Calculated properties

MgYPd5P2 (space group P4/mmm), neutral Pd vacancy (14-fold site), 36-atom cell by r2SCAN → mean outward relaxation of the nearest neighbours around the defect -0.012 Å, largest atomic shift in the host crystal 0.050 Å
PdYBC(100) (space group P4/nmm), 9.3 Å film by HSE06 → electron work function 3.51 eV
Al₈Cu₃Ru (space group C222), neutral V_Cu (site 3 of 3), 36-atom cell, from the pure elements by SevenNet-0 (machine-learned potential) (remark: doubtful: it relaxed to a cell whose proportions differ from the given one's by over 8%) → energy of formation 0.61 eV
HC2N3 (space group Cmc21), (110) surface, 3.9 Å film by optB86b-vdW → ionization energy 6.54 eV
BaNiGe (space group Cmce), (001) surface, 15.4 Å film by r2SCAN → electron work function 3.82 eV
GaMoO₃ (space group C2/c) by r2SCAN (remark: not the ground state) → highest spin magnetic moment among all atomic sites 1.981 μ_B
Bi₂GdO₄Cl (space group P4/mmm) by PBEsol → unit-cell parameter a 3.867 Å, cell parameter along the c axis 8.876 Å; vs experiment: a = 3.876, c = 8.922 Å (diffraction)
WNbTa₅ (space group Cm) by r2SCAN → mass density 15.80 g/cc, mean nearest-neighbor separation 2.791 Å, unit-cell parameter a 10.39 Å, unit-cell parameter b 3.274 Å, cell parameter along the c axis 7.376 Å, lattice angle β of the conventional cell 98.39 °
post-perovskite RuCaO₃ by r2SCAN → unit-cell parameter a 3.146 Å, unit-cell parameter b 9.683 Å, cell parameter along the c axis 7.263 Å; vs experiment: a = 3.115, b = 9.827, c = 7.296 Å (powder XRD, on the paper's own axes)
ordered ReS₀.₅Se₀.₅Te (space group P1̄) by mBEEF → effective mass of electrons 1.43 m_0
Au₄Nb(110) (space group I4/m), 13.5 Å film by HSE06 → near-Fermi-level density of states (DOS, window half-width ≈ 0.2 eV) 0.378 states/eV per atom
MgLa2Zn4Si3 (space group C222) by AM05 → near-Fermi-level density of states (DOS, window half-width ≈ 0.4 eV) 0.325 states/eV per atom
WAs(110) (space group I4₁md), 4.7 Å film by r2SCAN+rVV10 (remark: doubtful: it includes the strain energy of another functional's geometry) → γ_surf 1.32 J/m^2
wurtz-stannite SnCdAg₂S₄, Li_Ag, 1 in 8 by SevenNet-0 (machine-learned potential) → substitution energy E_sub -2.04 eV
Sn₃GaAg₄Sr₂ (space group C222), In_Sn (4-fold site), 1 in 9 by r2SCAN (remark: doubtful: it includes the strain energy of another functional's geometry) → substitution energy E_sub -0.03 eV
Ga₂Ni₂Sr (space group P4/nmm) by PBEsol → elastic stiffness c33 113.6 GPa, elastic stiffness c44 32.96 GPa, polycrystalline Poisson's ratio ν (Hill average) 0.362, polycrystalline longitudinal sound velocity 4.324 km s⁻¹, polycrystalline shear wave velocity 2.008 km s⁻¹, Debye temperature (elastic) 260.8 K
SnMo₂S₆ (space group P3m1), Te_S (site 5 of 6), 1 in 24 by HISS → calculated largest gap near E_F 0.451 eV, calculated E_gap (HOMO-LUMO) 0.451 eV
wolframite-type NiMoO4 (space group P2/c), Hf substituting for Mo, 1 in 4 by HSE06 (remark: not the ground state) → net spin magnetic moment per cell 6 μ_B, highest spin magnetic moment among all atomic sites 1.649 μ_B
CaCoMnGe2 (space group I-4m2), neutral Ge-on-Mn antisite, 25-atom cell by PBEsol → near-Fermi-level density of states (DOS, window half-width ≈ 0.4 eV) 0.654 states/eV per atom, spin polarisation in the vicinity of the Fermi level -15.79 %, net spin magnetic moment per cell 9.621 μ_B, highest spin magnetic moment among all atomic sites 2.264 μ_B
BaGaTaO5 (space group C2/c), (010) surface, 9.4 Å film by PBEsol → γ_surf 2.05 J/m^2
cuprite (Cu₂O), Re_Cu, 1 in 16 by HSE06 → unit-cell parameter a 4.308 Å, average distance from the dopant site to its 2 nearest neighbors 1.858 Å, per-atom volume change ΔV/V_0 1.492 %
AlPd₄ (space group P2₁3) by r2SCAN → unit-cell parameter a 6.650 Å
SrAgAuSnS4 (space group C2) by LDA → effective mass of electrons 0.35 m_0
LaI₃ (space group Cmcm) by MACE-MPA-0+D3(BJ) (machine-learned potential) → atomic volume 37.7 Å^3/atom